Calculated properties

Task: estimate the r²SCAN result for NiTiZn5 in P4/mmm (+0.8% biaxial strain in the (001) plane).
Answer: lattice parameter a 4.114 Å, c-axis lattice parameter 6.029 Å, ρ 7.053 g/cm³, mean NN distance 2.500 Å, shortest Zn–neighbor distance in the first coordination shell 2.425 Å and longest Zn–neighbour distance in the first coordination sphere 2.909 Å

Task: estimate the HSE result for ordered Mg0.625Zn0.375 in Cmmm.
Answer: density of electronic states g(E) within roughly 0.2 eV on either side of the Fermi level 0.293 states/eV per atom

Task: estimate the GGA-PBEsol result for AlCoNbNi in P4/nmm.
Answer: density of electronic states g(E) within roughly 0.4 eV on either side of the Fermi level 0.724 states/eV per atom, degree of spin polarisation around EF -15.44 % and ΔE relative to the F-43m configuration -19.39 meV atom⁻¹

Q: What does AM05 give for Cr3Cu2SbSe8 in R-3m (spins up-up-down)?
A: The magnetic moment is 0.19 μB per atom.

Q: What does GGA-PBEsol give for CoNiTaTi in F-43m?
A: The softest optical mode frequency at q = 0 (negative if unstable) is 74.08 cm⁻¹.

Q: What does GGA-PBEsol give for CuCr2S4 in I41/amd (-1% biaxial strain in the (001) plane)?
A: The lattice parameter a is 6.848 Å, the c-axis lattice parameter is 9.585 Å, the ρ is 4.371 g/cm³, the mean NN distance is 2.250 Å, the shortest S–neighbor distance in the first coordination shell is 2.214 Å and the longest S–neighbour distance in the first coordination sphere is 2.351 Å.

Task: estimate the HSE result for ZnSe (zinc monoselenide) (started as R3m) (remark: doubtful: it includes the strain energy of another functional's geometry).
Answer: formation enthalpy -0.87 eV per atom
Experimentally, ZnSe (F-43m) has a formation enthalpy of -157.8 kJ/mol (α, 298.15 K, second-law evaluation, uncertainty 13, torsion-effusion vapour pressure).

Task: estimate the vdW-DF-cx result for TiMoSe2Te2 in P3m1 (+1.6% biaxial strain in the (0001) plane).
Answer: theoretical electronic band gap 0.00 eV

Task: estimate the r²SCAN result for AuBe5-type Ni5U (+3% biaxial strain in the (001) plane).
Answer: cell volume per atom 12.8 Å^3/atom

Q: What does r2SCAN+D3(BJ) give for S4Te2VW2 in P3m1?
A: The cell volume per atom is 20.5 Å^3/atom.

Q: What does SevenNet-l3i5 (machine-learned potential) give for Hf5MoNi4 in P4/mmm?
A: The B0 is 156 GPa.

Task: estimate the TPSS result for FeRh2Ti3 in P4/mmm.
Answer: density of electronic states g(E) within roughly 0.2 eV on either side of the Fermi level 0.909 states/eV per atom

Q: What does HSE give for Ca4O10Zr3 in I4/mmm?
A: The cell volume per atom is 14.0 Å^3/atom.

Q: What does r²SCAN give for B2Mn5 in C2/c (+3% uniaxial strain along [010])?
A: The cell volume per atom is 11.4 Å^3/atom.

Task: estimate the SevenNet-l3i5 (machine-learned potential) result for CoFeSc in Imma.
Answer: formation enthalpy -0.37 eV per atom

Task: estimate the GGA-PBEsol result for hexagonal C40 titanium disilicide.
Answer: B0 155 GPa
Experimentally, TiSi2 (Fddd) has a bulk modulus of 148.9 GPa (single crystal, Hill average of Nakamura's measured elastic constants).

Q: What does rev-vdW-DF2 give for O2SSeTe2 in Pm (-2% biaxial strain in the (001) plane) (remark: doubtful: it relaxed to a cell whose proportions differ from the given one's by over 8%)?
A: The hole conductivity effective mass (directional harmonic mean) is 0.609 m_0, the median photon energy of the optical transitions is 3.381 eV, the E_strain is 4.577 meV atom⁻¹ and the mean in-plane stress σ∥ (positive = tensile) is -1.885 GPa.

Q: What does GGA-PBEsol give for Mo2O8TiV in Cmmm (remark: not the ground state)?
A: The density of electronic states g(E) within roughly 0.4 eV on either side of the Fermi level is 0.440 states/eV per atom, the degree of spin polarisation around EF is 14.16 % and the largest on-site spin moment is 0.707 μB.

Q: What does r²SCAN give for Lu2Ni2Zn in Immm (-1.5% uniaxial strain along [100])?
A: The density of electronic states g(E) within roughly 0.2 eV on either side of the Fermi level is 0.575 states/eV per atom, the E_strain is 1.452 meV atom⁻¹ and the stress along the uniaxial loading direction (positive for tension) is -1.686 GPa.

Q: What does GGA-PBEsol give for AgAlSe4Zn2 in Pm (remark: doubtful: the gap is so narrow that the bands may be crossed or inverted)?
A: The theoretical direct gap Eg,dir is 0.070 eV.

Task: estimate the GGA-PBEsol result for Cu2NiSn4 in R-3m (-1.5% biaxial strain in the (0001) plane).
Answer: density of electronic states g(E) within roughly 0.2 eV on either side of the Fermi level 0.389 states/eV per atom, E_strain 4.276 meV atom⁻¹ and mean in-plane stress σ∥ (positive = tensile) -2.429 GPa

Task: estimate the r²SCAN result for Fe3MnNi8 in Fmmm.
Answer: magnetic moment 1.53 μB per atom

Q: What does GGA-PBEsol give for Al5Ni2Ti in P2/m (remark: without LO-TO splitting)?
A: The maximum zone-center phonon frequency (no LO-TO splitting) is 436 cm⁻¹.

Q: What does DFT-LDA give for C4OZr5 in Immm?
A: The cell volume per atom is 12.4 Å^3/atom.